Fe2PdMn3Ni9 (Imm2) | DFT (PBEsol) | ρ 8.981 g/cm3 | mean nearest-neighbour (NN) spacing 2.463 Å | lattice constant a 3.442 Å | lattice constant b 7.707 Å | lattice parameter c 12.70 Å | average bond length from Fe to its 12 closest atoms 2.504 Å
NaO (Cmce) | hybrid DFT (HSE06) | volume 12.9 Å^3/atom; vs experiment: NaO (P-62m): volume 12.48 Å³/atom (diffraction)
Pd₂BaP₄ (I4/mmm), O_{P} center, 1/16 substitution | hybrid DFT (HSE06) | DOS within ~0.4 eV of EF 0.171 states/eV per atom
CoGeTe (Pbca), (001) surface, 11.0 Å film | DFT (PBEsol) | EA 4.75 eV
CaTi2O4 (Cmcm), Cl substituting for O (next to 2 Ca and 3 Ti), 1 in 24 | MACE-MPA-0 (machine-learned potential) | substitution energy E_sub 4.41 eV
Sn₄Hf₅ (P6₃/mcm), Sn_{Hf}× center (14-fold site), supercell of 36 atoms, under hafnium-rich conditions | PET-OMAD-S (machine-learned potential) | formation energy 2.72 eV
Cu₃Na₂FrP₂ (R3̄m) | hybrid DFT (HSE06) | lattice constant a 5.294 Å | lattice parameter c 23.93 Å | ρ 4.473 g/cm3 | mean nearest-neighbour (NN) spacing 2.659 Å | average bond length from Cu to its 2 closest atoms 2.265 Å
MgPt3 (Cmmm), neutral Mg-on-Pt antisite (next to 4 Mg and 8 Pt), 32-atom cell | TM | DOS within ~0.4 eV of EF 0.589 states/eV per atom